1. BaSrCa2Sb2 (I4mm): DFT-HSE06 theoretical band gap 0.36 eV
2. Ga4PAsSb2 (P3m1), on the lattice of In4PAsSb2: HSEsol theoretical band gap 0.00 eV
3. Hf2TiS5Se (Cm), +4.5% uniaxial strain along [100]: HSE06+D3(BJ) theoretical band gap 1.06 eV
4. Sn2PtS4Se2 (C2/m), +1% biaxial strain in the (100) plane, other dimensions held: HSE06+D3(BJ) theoretical band gap 1.15 eV
5. Ba2GeO4 (I4/mmm), +1% uniaxial strain along [001]: DFT-PBEsol theoretical band gap 2.47 eV
6. In3AlP3Sb (R3m): WC theoretical band gap 0.32 eV
7. calcium zinc phosphide CaZn2P2 (P-3m1), +4.5% uniaxial strain along [11-20], other dimensions held: DD-PBE0 theoretical band gap 0.99 eV
8. PtSnS2Te2 (P3m1): DFT (LDA) (remark: doubtful: it relaxed to a cell whose proportions differ from the given one's by over 8%) theoretical band gap 0.00 eV
9. barium bismuth aluminum oxide BaBi2Al2O7 (R32), -1.5% biaxial strain in the (0001) plane: DD-PBE0 theoretical band gap 5.65 eV
10. In2Ga2AsSb3 (P-4m2): MS1 theoretical band gap 0.00 eV
11. lithium indium aluminum selenide Li2InAlSe4 (I-4): DFT-HSE06 theoretical band gap 3.21 eV
12. intermetallic HfAuGa (F-43m), +2% biaxial strain in the (001) plane: PBEsol0 theoretical band gap 1.29 eV
13. SnZn4Se4Te (R3m): HISS theoretical band gap 1.81 eV
14. magnesium oxide MgO (Cmc21): DFT-HSE06 theoretical band gap 5.18 eV; vs experiment: MgO (Fm-3m): band gap 7.6 eV
15. Ca2SiTe4 (I-42m): DSH theoretical band gap 2.88 eV
16. MgCu2GeSe4 (I-42m), -1.5% uniaxial strain along [001]: revPBE0 theoretical band gap 1.94 eV
17. silver calcium lead bromide Ag2CaPbBr6 (R3): DFT (LDA) theoretical band gap 2.20 eV
18. ZrAl3-type Pd3In (I4/mmm), +2% uniaxial strain along [001]: DFT-HSE06 theoretical band gap 0.00 eV
19. half-Heusler HfIrSb: DFT-HSE06 theoretical band gap 1.85 eV
20. ordered CdS0.75Se0.25 (I4/mmm): MS-PBEl theoretical band gap 0.21 eV
21. manganese beryllium zinc oxide MnBeZn2O4 (I-42m), -1.6% uniaxial strain along [110]: DFT-PBEsol theoretical band gap 0.00 eV
22. wolframite-type NiMoO4 (P2/c), -2% biaxial strain in the (010) plane: DFT-HSE06 (remark: not the ground state) theoretical band gap 3.04 eV; vs experiment: unstrained NiMoO4 (P2/c): band gap 1.7 eV (polycrystal, 295 K, optical reflectance edge)
23. cesium potassium palladium chloride CsKPdCl4 (Pmmm): DFT-HSE06 theoretical band gap 3.24 eV
24. barium titanium nitride BaTiN2 (I-42d): DFT-HSE06 theoretical band gap 2.73 eV
25. Hf2ZrTiS4Se4 (P1): GW (G0W0@HSE06) theoretical band gap 1.18 eV
26. vanadium cobalt silicide VCoSi (P-62m): DFT-HSE06 theoretical band gap 0.00 eV
27. cesium aluminum hydride Cs2AlH5 (P4/mmm): r²SCANh theoretical band gap 3.16 eV
28. rhodium phosphide Rh3P2 (P-4m2): PBEsol+DMFT theoretical band gap 0.00 eV
29. InGaPSb (P21/m): TM theoretical band gap 0.00 eV
30. intermetallic TaVSn2 (I4mm), at 2 GPa: DFT-HSE06 theoretical band gap 0.00 eV
31. intermetallic Nb6MoRh (Cmmm): DFT-r2SCAN theoretical band gap 0.00 eV
32. Ga4B2N4AsP (Cm): DFT-HSE06 theoretical band gap 1.90 eV